{"compound": "Rh5Pt3", "space_group": "I-4m2", "method": "optPBE-vdW", "near-Fermi-level density of states (DOS, window half-width ≈ 0.2 eV) [states/eV per atom]": 1.669}
{"compound": "monoclinic titanium platinum germanide (TiPtGe)", "space_group": "P2_1/m", "method": "DFT-r2SCAN", "V/N [Å3/atom]": 16}
{"compound": "CaCo3V4O12", "space_group": "Im-3", "method": "BEEF-vdW", "remark": "doubtful: it includes the strain energy of another functional's geometry", "ΔEf [eV/atom]": -2.0}
{"compound": "triclinic rubidium mercury lead sulfide (Rb2Hg3Pb2S8)", "space_group": "P-1", "method": "PET-MAD-S 1.6 (machine-learned potential)", "compression modulus [GPa]": 16}
{"compound": "BaAg2AlSe4", "space_group": "I-42m", "method": "HISS", "near-Fermi-level density of states (DOS, window half-width ≈ 0.2 eV) [states/eV per atom]": 0.322}
{"compound": "monoclinic CrSeBr", "space_group": "C2/m", "system": "120° magnetic spiral", "method": "rVV10", "maximum local spin moment [μB]": 2.678, "relative energy (ferromagnetic start = 0) [meV per Cr atom]": 59.05}
{"compound": "monoclinic Cu4ScInAl2S4Se4", "space_group": "C2", "system": "biaxially strained by -2% in the (100) plane", "method": "DFT-PBEsol", "mh* (harmonic average over directions) [m₀]": 0.387, "energy difference ΔE with respect to the unstrained lattice [meV atom⁻¹]": 5.587, "mean in-plane stress (negative in compression) [GPa]": -2.057}
{"compound": "Nb3VO6", "space_group": "P6322", "method": "DFT-r2SCAN", "ΔEf [eV/atom]": -2.7}
{"compound": "monoclinic cadmium manganese sulfide (CdMnS2)", "space_group": "Cm", "system": "biaxially strained by +1% in the (100) plane", "method": "MACE-MPA-0 (machine-learned potential)", "energy difference ΔE with respect to the unstrained lattice [meV atom⁻¹]": 1.181, "mean in-plane stress (negative in compression) [GPa]": 0.778}
{"compound": "orthorhombic barium nickel oxide (BaNiO2)", "space_group": "Cmcm", "system": "biaxially strained by +0.8% in the (100) plane", "method": "AK13", "remark": "doubtful", "electron band mass [m₀]": 2.10}
{"compound": "hexagonal cesium copper selenide (CsCuSe)", "space_group": "P6_3/mmc", "system": "fixed TlCuSe cell", "method": "DFT-r2SCAN", "polycrystalline shear modulus in the Voigt-Reuss-Hill approximation [GPa]": 35.20, "Hill-averaged Young's modulus [GPa]": 91.69, "elastic stiffness constant C11 [GPa]": 126.2, "elastic stiffness constant C12 [GPa]": 58.40, "elastic stiffness constant C13 [GPa]": 56.41}
{"compound": "tetragonal Ga3BP4", "space_group": "I-42m", "system": "under 12 GPa pressure", "method": "DFT-HSE06", "computed minimum direct band gap [eV]": 1.722}
{"compound": "trigonal hafnium tin vanadium sulfide (HfSnVS6)", "space_group": "P312", "method": "r2SCAN+rVV10", "near-Fermi-level density of states (DOS, window half-width ≈ 0.2 eV) [states/eV per atom]": 0.334, "spin polarisation near the Fermi level [%]": 95.98, "maximum local spin moment [μB]": 1.167}
{"compound": "tetragonal CoOF", "space_group": "P4_12_12", "method": "DFT-r2SCAN", "remark": "not the ground state", "V/N [Å3/atom]": 10}
{"compound": "rhombohedral KAgC2N2", "space_group": "R-3m", "method": "AM05", "computed minimum direct band gap [eV]": 3.670}
{"compound": "tetragonal PtNi8 intermetallic", "space_group": "I4/mmm", "system": "non-spin-polarized", "method": "DFT-HSE06", "remark": "doubtful: it includes the strain energy of another functional's geometry", "relative energy E_rel (FM-initialized state taken as zero) [meV per Ni atom]": 413.6}
{"compound": "rhombohedral rubidium yttrium indium iodide (RbYIn2I6)", "space_group": "R3", "method": "DFT-PBEsol", "V/N [Å3/atom]": 46}
{"compound": "tetragonal La2Fe2O3S2", "space_group": "I4/mmm", "system": "ferromagnetic configuration", "method": "DFT-r2SCAN", "near-Fermi-level density of states (DOS, window half-width ≈ 0.2 eV) [states/eV per atom]": 0.234, "spin polarisation near the Fermi level [%]": -99.99, "maximum local spin moment [μB]": 3.320, "observed": "La2Fe2O3S2 (anti-Sr2MnO2Mn2Sb2 type, tetragonal, I4/mmm): ordered moment 3.3 μB (for Fe, 1.8 K, neutron powder diffraction)"}
{"compound": "chalcopyrite CuAlTe2", "system": "biaxially strained by +1.5% in the (001) plane", "method": "DFT-r2SCAN", "mh* (harmonic average over directions) [m₀]": 0.310, "energy difference ΔE with respect to the unstrained lattice [meV atom⁻¹]": 2.617, "mean in-plane stress (negative in compression) [GPa]": 1.150}
{"compound": "L12 VPd3", "method": "TPSS", "remark": "doubtful", "Fermi velocity averaged over the Fermi surface [10⁵ m/s]": 2.234}
{"compound": "TiRh3", "space_group": "Pm-3m", "system": "+3.6% biaxial strain in the (110) plane", "method": "DFT-PBEsol", "Fermi velocity averaged over the Fermi surface [10⁵ m/s]": 3.721, "energy difference ΔE with respect to the unstrained lattice [meV atom⁻¹]": 54.26, "mean in-plane stress (negative in compression) [GPa]": 16.50}
{"compound": "trigonal LaIrSbO6", "space_group": "P312", "system": "biaxially strained by -4.5% in the (0001) plane", "method": "DFT-r2SCAN", "computed band gap [eV]": 0.0}
{"compound": "hexagonal ytterbium palladium arsenide (YbPdAs)", "space_group": "P-62m", "system": "under 2 GPa pressure", "method": "DFT-r2SCAN", "remark": "4f levels left out", "computed band gap [eV]": 0.0}
{"compound": "Hf4PbC2As", "space_group": "P-6m2", "method": "DFT-PBEsol", "near-Fermi-level density of states (DOS, window half-width ≈ 0.2 eV) [states/eV per atom]": 0.273}
{"compound": "Ni5CdP", "space_group": "P4/mmm", "system": "on the lattice of Ni5InP", "method": "OFR2", "near-Fermi-level density of states (DOS, window half-width ≈ 0.2 eV) [states/eV per atom]": 0.904}
{"compound": "rhombohedral Ti2Al3Pt3 intermetallic", "space_group": "R-3m", "method": "DFT-PBEsol", "ΔEf [eV/atom]": -0.7}
{"compound": "wolframite-type InNbO4", "system": "(001) plane strained biaxially by +2%, remaining dimensions unchanged", "method": "DFT-r2SCAN", "mh* (harmonic average over directions) [m₀]": 2.045, "mean in-plane stress (negative in compression) [GPa]": 7.439}
{"compound": "cubic manganese germanide (Mn3Ge)", "space_group": "Pm-3m", "method": "DFT (LDA)", "compression modulus [GPa]": 233, "observed": "Mn3Ge (hexagonal kagome, antiferromagnetic, P63/mmc): bulk modulus 65.9 GPa (single crystal, 300 K, resonant ultrasound spectroscopy)"}
{"compound": "tetragonal TaPtNi2 intermetallic", "space_group": "P4/mmm", "method": "OFR2", "near-Fermi-level density of states (DOS, window half-width ≈ 0.2 eV) [states/eV per atom]": 1.230, "Fermi velocity averaged over the Fermi surface [10⁵ m/s]": 1.947}
{"compound": "CsRb3Gd4Te8", "space_group": "R-3m", "method": "DFT-HSE06", "Debye temperature derived from elastic moduli [K]": 171.1}
{"compound": "rhombohedral ordered Cd0.4Zn0.6S0.4Te0.6", "space_group": "R3m", "method": "DFT-r2SCAN", "mh* (harmonic average over directions) [m₀]": 0.292}
{"compound": "tetragonal Rh6CuNiAl4 intermetallic", "space_group": "I4/mmm", "method": "BEEF-vdW", "magnetization M [Bohr magnetons per atom]": 0.1}